| Formula | Space group | Case | Method | V/N [Å3/atom] | experiment |
|---|---|---|---|---|---|
| monoclinic TiSi3O8 | C2 | pressure: 9 GPa | DFT-PBEsol | 11.2 | - |
| orthorhombic SiGe | Pmma | +1.2% equibiaxial strain in (100) | GFN1-xTB (tight binding) | 23.5 | - |
| orthorhombic WMo | Cmme | pressure: 12 GPa | EAM (force field) | 15.2 | - |
| hexagonal close-packed K | - | - | DFT-PBE | 63.4 | K (Im-3m): volume 75.62 Å³/atom (diffraction) |
| cubic CuO2 | Fd-3m | - | MACE-MPA-0 (machine-learned potential) | 11.6 | CuO2 (Fmmm): volume 18.93 Å³/atom (diffraction) |
| tetragonal NaSi5 | P-42_1m | - | DFT-PBEsol | 17.8 | - |
| MgZnGe2O6 | Pmc21 | - | DFT-PBE | 9.6 | - |
| tetragonal ZrTa2Fe | P4/mmm | - | DFT (LDA) | 16.4 | - |
| trigonal Al6NP2As3 | P3m1 | - | MACE-MPA-0 (machine-learned potential) | 20.3 | - |
| VO2(R) | - | - | r2SCAN+rVV10 | 9.7 | volume 9.77 Å³/atom (diffraction) |
| Mg2Zn3O5 | R-3m | at 6 GPa | DFT (LDA) | 9.0 | - |
| trigonal Sn2Si4C5Ge | P3m1 | +3.6% equibiaxial strain in (10-10) | DFT-r2SCAN | 14.5 | - |
| rhombohedral Ni3S2 | - | +3% equibiaxial strain in (0001) | DFT-r2SCAN | 13.7 | unstrained Ni3S2 (R32): volume 13.50 Å³/atom (diffraction) |
| zinc-blende SnGe | - | - | PW91 | 30.2 | - |
| orthorhombic Lu4Co2Ni11B4 | Cmmm | - | DFT-PBE | 13.0 | - |
| tetragonal Ge9Si | I-4m2 | -2.4% equibiaxial strain in (001) | DFT-PBEsol | 21.8 | - |
| In3Al3P2As4 | Cm | +0.8% biaxial strain in the (010) plane | PET-OMat-S (machine-learned potential) | 25.6 | - |
| L10 FePd | - | ferromagnetic (100) planes stacked antiferromagnetically | DFT-PBEsol | 13.3 | - |
| trigonal InAlN2 | P3m1 | pressure: 5 GPa | DFT-PBEsol | 12.5 | - |
| orthorhombic SbAlPAs | Pmn2_1 | - | PET-OMat-S (machine-learned potential) | 26.0 | - |
| trigonal Sn3Si7C2 | P3m1 | - | DFT-PBE | 21.7 | - |
| orthorhombic Ag3Cu3Sn2 | Amm2 | uniaxial strain ∥ [010]: +1% | DFT-PBE | 17.2 | - |
| trigonal Se | P3221 | -0.8% uniaxial strain along [11-20] | optB88-vdW | 26.8 | unstrained Se (P3221): volume 27.10 Å³/atom (diffraction) |
| cubic LaTiO3 | Pm-3m | +2.4% equibiaxial strain in (001) | PET-MAD-S 1.6 (machine-learned potential) | 12.5 | unstrained LaTiO3 (Pm-3m): volume 12.05 Å³/atom (diffraction) |
| K2TaAsO6 | Fm-3m | - | DFT-r2SCAN | 11.4 | - |
| L12 LuGa3 | - | uniaxial strain ∥ [111]: +3% | PET-OMat-S (machine-learned potential) | 19.2 | unstrained LuGa3 (Pm-3m): volume 18.11 Å³/atom (diffraction) |
| rhombohedral InGaPSb | R3m | -1.5% equibiaxial strain in (0001) | MACE-MPA-0 (machine-learned potential) | 27.4 | - |
| tetragonal CdCuO2 | P4/mmm | - | DFT-PBEsol | 11.4 | - |
| InAlAsSb | Pmm2 | +0.5% biaxial strain in the (001) plane | DFT-PBE | 29.6 | - |
| trigonal GeSi4C5 | P3m1 | - | DFT-PBEsol | 10.7 | - |
| cubic WAu | Pm-3m | - | DFT-PBE | 16.9 | - |
| orthorhombic SiSn | C222 | - | DFT-r2SCAN | 21.6 | - |